First-principles data

Task: estimate the r2SCAN meta-GGA result for barium aluminate (C2) (under uniaxial strain of -2.4% in the [001] direction) (remark: doubtful).
Answer: energy relative to the unstrained structure 5.324 meV per atom and uniaxial stress σ (positive in tension) -4.048 GPa

Measurements on NbN (hexagonal epsilon-NbN, P63/mmc) find a bulk modulus of 360 GPa (powder, synchrotron XRD in diamond-anvil cell).
Q: What does PET-OMAD-S (machine-learned potential) give for anti-NiAs-type niobium nitride?
A: The bulk modulus is 294 GPa.

Task: estimate the DFT (PBEsol) result for Cu4Ge2Ti3 (P-62m) (remark: without LO-TO splitting).
Answer: top zone-centre optical mode 298 cm-1

Task: estimate the r2SCAN+D3(BJ) result for Al3InSe8 (Cm).
Answer: theoretical density 4.925 g/cm3, mean nearest-neighbour (NN) spacing 2.467 Å, unit-cell parameter a 22.25 Å, cell length b 3.721 Å, cell length c 6.827 Å and angle β between the conventional lattice vectors a and c 99.09 °

Measurements on FeSi (B20, P213) find a bulk modulus of 184.7 GPa (powder, 300 K, X-ray diffraction in diamond anvil cell).
Task: estimate the DFT (PBEsol) result for iron monosilicide (R-3m).
Answer: bulk modulus 259 GPa

Q: What does HLE17 give for Br5Ca2CdI (Cm) (under uniaxial strain of +2.4% in the [010] direction)?
A: The calculated Eg (direct) is 3.619 eV.

Task: estimate the RS-DDH result for Be2MgTe3 (Cc).
Answer: calculated Eg (direct) 3.245 eV

Q: What does PBEsol+DMFT give for NbPtSi2 (P4/nmm)?
A: The largest paramagnetic-state d-shell local moment at long times is 0.102 Bohr magnetons, the largest equal-time local magnetic moment of any d shell is 1.724 Bohr magnetons and the mass enhancement m*/m is 1.069.

Q: What does PBEsol+DMFT give for Al4Co2Mn (R-3m) (remark: not the ground state)?
A: The largest paramagnetic-state d-shell local moment at long times is 2.768 Bohr magnetons and the largest equal-time local magnetic moment of any d shell is 3.062 Bohr magnetons.

Q: What does DFT (PBEsol) give for GeIKO6 (P312) (under uniaxial strain of -1.2% in the [1-100] direction)?
A: The static εr is 7.

Task: estimate the B1WC result for BiMgRb (P4/nmm) (under biaxial strain of -1.5% in the (110) plane) (remark: without LO-TO splitting).
Answer: top zone-centre optical mode 252 cm-1

Q: What does HSE06 hybrid DFT give for HZO (P-4m2) (applied [001]–[110] shear of +4.5%)?
A: The calculated energy gap is 6.0 eV.

Q: What does DFT (PBEsol) give for CsRbKSb (F-43m) (remark: doubtful)?
A: The static εr is 19.

Task: estimate the r2SCAN meta-GGA result for Ag2GaBS4 (I-4).
Answer: formation energy per atom -0.5 eV atom⁻¹

Q: What does HSE06+D3 give for AlBr5ClLu (P1)?
A: The highest phonon frequency at q = 0 for the cell used in the calculation is 329.3 cm-1 and the mixing energy relative to LuAlCl6 and LuAlBr6 in the C2 structure is 1.030 meV per atom.

Q: What does r2SCAN meta-GGA give for MoPtTiV (F-43m)?
A: The bulk resistivity at room temperature is 49 μΩ·cm.